DFT results

Mg2 N1 Sb1 Sr1 (P4/mmm, tetragonal) by PET-OMAD-S (machine-learned potential) → volume 20.1 Å³/atom
Mg3HgS4 (P-43m) by MS0 → volume 23.4 Å³/atom
Br1 H3 K4 (Pmmm, orthorhombic) by vdW-DF3-opt2 → volume 26.2 Å³/atom
Ba3AsCl3 (Pm-3m) by r²SCAN+D3(BJ) → volume 38.2 Å³/atom
Al1 V5 (Cmmm, orthorhombic) by r2SCAN → volume 13.6 Å³/atom
PtAg2 (I4/mmm) by SCAN → volume 16.1 Å³/atom
Mn2CoSn (F-43m) by HSE06 → volume 15.2 Å³/atom
Ba1 O6 Pt1 W1 (P312, trigonal) by HSE06 → volume 15.3 Å³/atom
smithsonite (ZnCO3) (R-3c) by PBEsol → volume 9.3 Å³/atom [measured: volume 9.39 Å³/atom (diffraction)]
Ca1 Ir2 Zr2 (I4/mmm, tetragonal), -3% isotropic strain within the (001) plane by PBEsol → volume 21.3 Å³/atom
Ba3Zn3SbAs2H3 (R3) by HSE06 → volume 21.7 Å³/atom
CuPt-ordered Ga2PAs (R3m), +1% biaxial strain in the (0001) plane by MACE-MPA-0 (machine-learned potential) → volume 22.5 Å³/atom
Mo5 Nb3 (Amm2, orthorhombic) by HSE06 → volume 16.2 Å³/atom
Ca5 O6 Sr1 (C2/m, monoclinic) by HSE06 → volume 14.5 Å³/atom
Ca2Li3 (P-3m1) by HSE06 → volume 31.3 Å³/atom
Li1 Na1 O2 Zn1 (P3m1, trigonal) by LDA → volume 10.3 Å³/atom
ordered Si₀.₅Ge₀.₂₅Sn₀.₂₅ (R3m, rhombohedral) by PET-MAD-S 1.6 (machine-learned potential) → volume 24.1 Å³/atom
Ge1 Si5 (Imm2, orthorhombic), under 4 GPa by GFN1-xTB (tight binding) → volume 21.4 Å³/atom
Ge2 La1 Ni2 Ta1 (P3̄m1, trigonal) by r2SCAN → volume 17.6 Å³/atom
LiHfCu4 (F-43m) by PBEsol → volume 13.4 Å³/atom
K2PdF3Cl (Amm2) by HSE06 → volume 20.8 Å³/atom
Zr2Ni2Sn (Cmmm) by r²SCAN+SOC → volume 17.5 Å³/atom [measured: Zr2Ni2Sn (P4/mbm): volume 17.05 Å³/atom (diffraction)]
In3 Ni3 Rh3 Sc1 Y2 (Imm2, orthorhombic) by HSE06 → volume 17.0 Å³/atom
Co1 Pt2 W1 (Cmmm, orthorhombic) by PBEsol → volume 14.1 Å³/atom
hcp Ag (P63/mmc) by PET-OMat-S (machine-learned potential) → volume 17.9 Å³/atom [measured: volume 17.81 Å³/atom (diffraction)]
Ga2AlBSb4 (P3m1), +1% biaxial strain in the (0001) plane by OFR2 → volume 26.3 Å³/atom
rock-salt zirconium mononitride (Fm3̄m, cubic), +1.6% isotropic strain within the (110) plane by LDA → volume 11.8 Å³/atom [measured: unstrained ZrN (Fm-3m): volume 11.99 Å³/atom (diffraction)]
arsenic sulfoiodide (C2/m, monoclinic) by HSE06+D3(BJ) → volume 25.7 Å³/atom
ordered Rb₀.₅Cs₂.₅P (P3m1, trigonal) by PBEsol → volume 42.8 Å³/atom
Pd1 Ta2 (I4/mmm, tetragonal) by AM05 → volume 16.4 Å³/atom
Pt1 S1 Se1 (C2/m, monoclinic), +2.4% isotropic strain within the (100) plane by r²SCAN+D3(BJ)-ATM+SOC → volume 22.1 Å³/atom
Cu5 Ge1 (R32, rhombohedral), +0.8% isotropic strain within the (0001) plane by LDA → volume 11.7 Å³/atom